First-principles data

Calculations on tetragonal Mn₂NiIn₃ (P4/mmm, no. 123) with LAK yield a density of states within about 0.2 eV of the Fermi level of 0.537 states/eV per atom, a spin polarisation near the Fermi level of -45.54 % and a largest spin moment on one atom of 3.862 μB. Calculations on orthorhombic Co₂SbPO₆ (Cmcm, no. 63) with PET-OMat-S (machine-learned potential) (remark: not the ground state) yield a shear modulus (Hill average) of 36.86 GPa, a Young's modulus (Hill average) of 97.17 GPa, a Poisson's ratio (Hill average) of 0.318, a longitudinal speed of sound in a polycrystal of 5.367 km/s, a transverse speed of sound in a polycrystal of 2.772 km/s and an elastic Debye temperature of 396.1 K. Calculations on MgLa2Zn3 (P4/mmm) with GGA-PBEsol yield a bulk modulus of 47 GPa. With OFR2, we obtain for monoclinic Zr₄NiPdP₂ (Pm, no. 6) a theoretical band gap of 0.00 eV. With HSE06+D3, we obtain for cinnabar (HgS) (P3221) (remark: doubtful: two programs disagree under rev-vdW-DF2) a theoretical smallest direct gap of 2.615 eV. In the lab, it shows a band gap of 2.1 eV (red form). With Stillinger-Weber (force field), we obtain for 10H-zinc(II) sulfide a volume of 19.7 Å³ per atom. In experiments on it, the volume is 19.76 Å³/atom (10-layer polytype, diffraction). Calculations on monoclinic Ca₂UAs₂O₁₀ (C2/m, no. 12) with TASK yield a theoretical smallest direct gap of 2.583 eV. Calculations on B2 LaIn with HSEsol yield a theoretical band gap of 0.00 eV. With TASK, we obtain for WGeO4 (P-421m) a theoretical smallest direct gap of 0.612 eV. With HSE, we obtain for monoclinic ordered In₀.₅Al₀.₅Te (Cm, no. 8) (+1.5% uniaxial strain parallel to [100]) a volume of 32.7 Å³ per atom. Calculations on rhombohedral HfSeBr₂ (R3m, no. 160) with MACE-MPA-0 (machine-learned potential) (remark: without LO-TO splitting) yield a highest zone-center phonon frequency of 322 cm⁻¹. With vdW-DF, we obtain for tetragonal Au₅AgSb (P4/mmm, no. 123) (-3% equibiaxial strain in (100)) a density of states within about 0.2 eV of the Fermi level of 0.373 states/eV per atom, an energy relative to the unstrained cell of 8.127 meV/atom and a mean in-plane stress, positive in tension of -2.186 GPa.